Calculated properties

Crystal & Symmetry & Case & Method & Remark & Result & measured \\
\hline
Mg7S2Se3Te2 & R3m, rhombohedral & - & DFT-r2SCAN & - & minimum optical phonon frequency ω_min at the Γ point (imaginary modes negative) 25.04 1/cm & - \\
Hf2O & P-3m1 & on the lattice of Ti2O & DFT-PBEsol & - & phonon-limited basal-plane resistivity at room temperature 19.39 μΩ-cm; phonon-limited resistivity along the c axis at room temperature 7.419 μΩ-cm; EPC constant λ 0.255; average distance an electron travels between collisions at room temperature 12.44 nm & - \\
InBiO2 & P6_3/mmc, hexagonal & -3.6% biaxial (11-20) strain at constant perpendicular cell length & DFT-r2SCAN & - & mean nearest-neighbour distance 2.182 Å; min. In–1NN distance 2.146 Å; longest In bond length in the first coordination shell 2.175 Å & - \\
LaYCo & Immm, orthorhombic & under 2 GPa pressure & PET-OMat-S (machine-learned potential) & without LO-TO splitting & maximum zone-center phonon frequency (no LO-TO splitting) 182 1/cm & - \\
TaNbNi2 & P4/mmm & on the lattice of TaNbRu2 & DFT-PBEsol & - & density of electronic states g(E) within roughly 0.2 eV on either side of the Fermi level 1.489 states/eV per atom; ⟨v_F⟩ 2.629 10⁵ m/s & - \\
ZrNbV4 & F-43m, cubic & uniaxially strained by +1% along [111] & DFT-PBEsol & without LO-TO splitting & maximum zone-center phonon frequency (no LO-TO splitting) 310 1/cm & - \\
AuTlBr4 & C2/m, monoclinic & - & rVV10 & without LO-TO splitting & maximum zone-center phonon frequency (no LO-TO splitting) 222 1/cm & - \\
ZnSiN2 & I-42d & - & HSE06+BSE & - & index of refraction at 589 nm (excitons included) 2.318 & ZnSiN2 (Pna21): refractive index 2.179 (film, at 676.4 nm, in the basal plane, TE min guided mode, assumed to be n_x) \\
SnGeTe3 & P-31m, trigonal & - & rVV10 & - & atomic volume 33 Å^3/atom & - \\
InGa5Sb6 & P3m1 & -2% biaxial strain in the (10-10) plane & HSE12s & - & calculated band gap 0.3 eV & - \\
Ti2VSi2 & P4/mbm, tetragonal & - & PET-OMat-S (machine-learned potential) & - & heat of formation -0.7 eV atom⁻¹ & - \\
CsF2 & I4/mmm & - & DFT-HSE06 & - & atomic volume 22 Å^3/atom & - \\
Ca2SnTe3 & P-3m1 & - & PET-OMat-S (machine-learned potential) & - & heat of formation -1.2 eV atom⁻¹ & - \\
Al2Se5 & I4/m, tetragonal & - & DFT-r2SCAN & - & static dielectric constant 23 & - \\
L12 titanium trialuminide & - & uniaxial [110] strain of +1%, laterally clamped & DFT-PBEsol & without LO-TO splitting & maximum zone-center phonon frequency (no LO-TO splitting) 349 1/cm & - \\
rhombohedral boron nitride & - & - & DFT-HSE06 & - & calculated band gap 5.4 eV & optical gap 5.95 eV (3-layer polytype, 8 K, micro-photoluminescence) \\
ZrTeS4 & P2/m, monoclinic & - & r2SCAN+D3(BJ) & - & atomic volume 24 Å^3/atom & - \\
Lu2BiAsO8 & C2 & -2.4% biaxial strain in the (001) plane & DFT-r2SCAN & without LO-TO splitting & maximum zone-center phonon frequency (no LO-TO splitting) 822 1/cm & - \\
AgNCO & Cmcm & - & r2SCAN+D3(BJ) & - & minimum optical phonon frequency ω_min at the Γ point (imaginary modes negative) 21.68 1/cm & - \\
CsLiH2 & R3m, rhombohedral & - & B3LYP & - & atomic volume 20 Å^3/atom & - \\
CuAgHgSnS4 & I-4 & +1.5% biaxial strain in the (001) plane & DFT-r2SCAN & - & atomic volume 23 Å^3/atom & - \\
IrCuAl2 & Cmme, orthorhombic & - & PET-MAD-S 1.6 (machine-learned potential) & - & heat of formation -0.7 eV atom⁻¹ & - \\
Sr3MgO & Pm-3m & - & DFT (LDA) & - & heat of formation -1.2 eV atom⁻¹ & - \\
3R-silver indium oxide & - & uniaxially strained by -1% along [11-20] & WC & without LO-TO splitting & maximum zone-center phonon frequency (no LO-TO splitting) 600 1/cm & unstrained AgInO2 (3-layer polytype, R-3m): highest zone-centre phonon 614 cm⁻¹ (powder, Raman) \\
ZrAuIn & F-43m, cubic & -2.25% equibiaxial strain in (111) & DFT-r2SCAN & - & atomic volume 22 Å^3/atom & - \\
In3N2 & R-3m & - & rVV10 & without LO-TO splitting & maximum zone-center phonon frequency (no LO-TO splitting) 397 1/cm & - \\
HfTaGa & P4/nmm & - & DFT-PBEsol & - & bulk resistivity × MFP, c direction 18.92 10⁻¹⁶ Ω m² & - \\
Hf2PdAl3 & R-3m, rhombohedral & - & SCAN & - & calculated band gap 0.0 eV & - \\
CsNaLiTaS4 & I-4, tetragonal & - & PBEsol+SOC & doubtful: it includes the strain energy of another functional's geometry & excess enthalpy over a mechanical mixture of I-42m CsNa2TaS4 and I-42m CsLi2TaS4 -8.848 meV per atom & - \\
BeCd3Se4 & I-42m, tetragonal & - & DFT-PBEsol & doubtful & static dielectric constant 11 & - \\
La3AuAl3Si2 & P-62m, hexagonal & - & DFT-PBEsol & - & elastic constant C33 155.6 GPa; elastic constant C44 72.79 GPa; isotropic Poisson ratio (VRH) 0.314 & - \\
CrFe4Co & F-43m & on the lattice of CrFe4Pd & r2SCAN+rVV10 & - & magnetization M 2.6 μB per atom & - \\